{"compound": "LiBa4Ta3O12", "space_group": "P63mc, #186", "method": "HSE06+D3", "computed electronic band gap [eV]": 4.7}
{"compound": "hcp Hf", "space_group": "P63/mmc, #194", "measured": "a = 3.188, c = 5.044 Å (hcp (A3), 293 K)", "method": "DFT (PBEsol)", "lattice parameter a [angstrom]": 3.159, "c-axis length [angstrom]": 4.998}
{"compound": "CaCuP2O7", "space_group": "P21/c", "method": "HSEsol", "lattice parameter a [angstrom]": 5.191, "length of lattice vector b [angstrom]": 7.995, "c-axis length [angstrom]": 13.178, "β [deg]": 111.23}
{"compound": "Co3O4", "space_group": "Fd-3m", "measured": "formation enthalpy = -892 kJ/mol (cubic)", "method": "r2SCAN+U", "enthalpy of formation [eV/atom]": -1.3}
{"compound": "RuIn3", "space_group": "P42/mnm, #136", "measured": "a = 6.995, c = 7.236 Å (powder X-ray diffraction)", "method": "vdW-DF3-opt2", "lattice parameter a [angstrom]": 7.032, "c-axis length [angstrom]": 7.291}
{"compound": "trirutile NiTa2O6", "method": "vdW-DF2", "computed electronic band gap [eV]": 1.7}
{"compound": "CeAl2", "space_group": "Fd-3m", "measured": "bulk modulus = 63 GPa (C15 Laves, powder, 298 K, methanol-ethanol medium, high-pressure XRD)", "method": "rev-vdW-DF2", "K_0 [GPa]": 74}
{"compound": "zircon-type TmPO4", "measured": "Young's modulus = 162 GPa (polycrystal, 98% dense), Poisson's ratio = 0.303 (polycrystal, 98% dense)", "method": "vdW-DF3-opt2", "G_iso [GPa]": 72.4, "effective isotropic Young modulus Y [GPa]": 189, "polycrystalline Poisson's ratio ν": 0.303, "elastic stiffness coefficient c11 [GPa]": 305, "elastic stiffness coefficient c12 [GPa]": 33.7, "elastic stiffness coefficient c13 [GPa]": 103}
{"compound": "TaCl5", "space_group": "C2/m, #12", "measured": "volume = 26.38 Å³/atom (193 K, diffraction)", "method": "BEEF-vdW", "volume [Å3/atom]": 30}
{"compound": "Si", "measured": "bulk modulus = 100 GPa (single crystal, 298 K, from single-crystal elastic constants)", "method": "vdW-DF2", "K_0 [GPa]": 78}
{"compound": "Pr2Te4O11", "space_group": "C2/c, #15", "method": "revTPSS", "remark": "4f levels left out", "computed minimum direct energy gap [eV]": 3.52}
{"compound": "rock-salt EuO", "measured": "Debye temperature = 350 K", "method": "hybrid DFT (HSE06)", "characteristic Debye temperature Θ [K]": 351}
{"compound": "BiSeI", "space_group": "Pnma, #62", "system": "on the r2SCAN+rVV10 structure", "measured": "band gap = 1.3 eV (experimental value quoted from Springer Materials)", "method": "G₀W₀@r2SCAN", "computed electronic band gap [eV]": 2.4}
{"compound": "Ti3AlC2 MAX phase", "measured": "longitudinal speed of sound = 8880 m/s (312 MAX phase), transverse speed of sound = 5.44 km/s (polycrystal, ultrasonic pulse-echo), Debye temperature = 765 K (312 MAX phase, calorimetric)", "method": "LAK", "sound velocity, longitudinal [km s⁻¹]": 9.23, "shear-wave speed [km s⁻¹]": 5.80, "characteristic Debye temperature Θ [K]": 810}
{"compound": "CsSCN", "space_group": "Pnma, #62", "method": "rev-vdW-DF2", "G_iso [GPa]": 5.41, "effective isotropic Young modulus Y [GPa]": 14.5, "polycrystalline Poisson's ratio ν": 0.337, "elastic stiffness coefficient c11 [GPa]": 19.9, "elastic stiffness coefficient c12 [GPa]": 7.4, "elastic stiffness coefficient c13 [GPa]": 16.4}
{"compound": "Tl2Te", "space_group": "C2/c, #15", "measured": "formation enthalpy = -92 kJ/mol (298 K)", "method": "PBE0", "enthalpy of formation [eV/atom]": -0.4}
{"compound": "Heusler Rh2MnGe", "method": "vdW-DF3-opt2", "volume [Å3/atom]": 14}
{"compound": "antifluorite Mg2Ge", "space_group": "Fm-3m", "measured": "Debye temperature = 488 K (calorimetric, specific heat)", "method": "HSEsol", "characteristic Debye temperature Θ [K]": 466}
{"compound": "rock-salt RbBr", "space_group": "Fm-3m, #225", "system": "on the r2SCAN+rVV10 structure", "measured": "formation enthalpy = -394.6 kJ/mol, or -2.045 eV/atom (cubic, 298 K)", "method": "RPA", "enthalpy of formation [eV/atom]": -2.0}
{"compound": "magnetoplumbite (PbFe12O19)", "method": "r2SCAN+rVV10", "enthalpy of formation [eV/atom]": -1.7}
{"compound": "CdSc2S4", "space_group": "Fd-3m, #227", "method": "revTPSS", "enthalpy of formation [eV/atom]": -1.6}
{"compound": "Sm4GaSbS9", "space_group": "Aea2, #41", "system": "on the r2SCAN structure", "measured": "optical gap = 2.23 eV (orthorhombic)", "method": "TASK", "remark": "4f levels left out", "computed electronic band gap [eV]": 3.2}
{"compound": "MgCr2O4", "space_group": "Cmcm, #63", "method": "RPBE", "remark": "in its own antiferromagnetic order", "magnetic moment per atom [μB per atom]": 0.0}
{"compound": "BaEu2ZnO5", "space_group": "Pnma, #62", "measured": "volume = 14.48 Å³/atom (diffraction)", "method": "RPBE", "volume [Å3/atom]": 15}
{"compound": "chalcopyrite CuAlSe2", "measured": "a = 5.617, c = 10.92 Å (chalcopyrite, 298 K)", "method": "vdW-DF-cx", "lattice parameter a [angstrom]": 5.590, "c-axis length [angstrom]": 11.055}
{"compound": "Mg3Al2Si3O12", "space_group": "Ia-3d, #230", "measured": "bulk modulus = 175 GPa (garnet, 298 K)", "method": "PBE+D3", "K_0 [GPa]": 166}
{"compound": "β-GaS", "measured": "formation enthalpy = -196 kJ/mol", "method": "DFT (PBE)", "enthalpy of formation [eV/atom]": -0.7}
{"compound": "LiNbO3-type LiTaO3", "measured": "volume = 10.56 Å³/atom (diffraction)", "method": "optB86b-vdW", "volume [Å3/atom]": 11}
{"compound": "γ-Ge3N4", "space_group": "Fd-3m, #227", "method": "B3LYP", "volume [Å3/atom]": 10}
{"compound": "marcasite-type FeSe2", "space_group": "Pnnm, #58", "measured": "band gap = 0.9 eV", "method": "PBE+D3", "computed electronic band gap [eV]": 0.4}
{"compound": "LuNi2B2C", "space_group": "I4/mmm, #139", "method": "vdW-DF-cx", "magnetic moment per atom [μB per atom]": 0.0}
{"compound": "SbAs", "space_group": "R3m, #160", "measured": "a = 4.066, c = 10.889 Å (single crystal, 295 K, single-crystal X-ray diffraction)", "method": "r2SCAN0", "lattice parameter a [angstrom]": 4.002, "c-axis length [angstrom]": 11.599}